Simulation summary

[SCAN] Mn₃InN (#221) (remark: doubtful): average volume per atom = 13.0 Å³/atom
[PBE+U] Mn₅FeGa₂O₁₂ (#8): average volume per atom = 10.4 Å³/atom
[DFT-PBE] TiNb2N3 (I4/mmm), -1% uniaxial strain along [110]: average volume per atom = 10.3 Å³/atom
[DFT-PBEsol] ordered In₀.₆₂₅Al₀.₃₇₅N (#12): average volume per atom = 11.0 Å³/atom
[MACE-MPA-0+D3(BJ) (machine-learned potential)] ordered In₀.₇₅Ga₀.₂₅Se₀.₅S₀.₅ (#160), +1% biaxial strain parallel to (0001): average volume per atom = 27.5 Å³/atom
[DFT-PBEsol] Pt₂Zn₃ (#194): average volume per atom = 16.8 Å³/atom
[DFT-PBE] LaIr₂ (#227): average volume per atom = 19.3 Å³/atom [experiment: volume = 18.92 Å³/atom (diffraction)]
[RPBE] CuO (#131), external pressure of 2 GPa: average volume per atom = 11.5 Å³/atom [experiment: CuO (C2/c) at ambient pressure: volume = 10.13 Å³/atom (diffraction)]
[MEAM (force field)] hcp Al (#194): average volume per atom = 16.7 Å³/atom [experiment: Al (Fm-3m): volume = 16.60 Å³/atom (diffraction)]
[DFT (LDA)] TiAgAl₂ (#123), external pressure of 6 GPa: average volume per atom = 14.6 Å³/atom
[Tersoff (force field)] ordered Si₀.₅Ge₀.₅ (#156), +0.75% biaxial strain parallel to (0001): average volume per atom = 21.5 Å³/atom
[DFT-PBE] Ni2GeSi (Pmm2): average volume per atom = 12.6 Å³/atom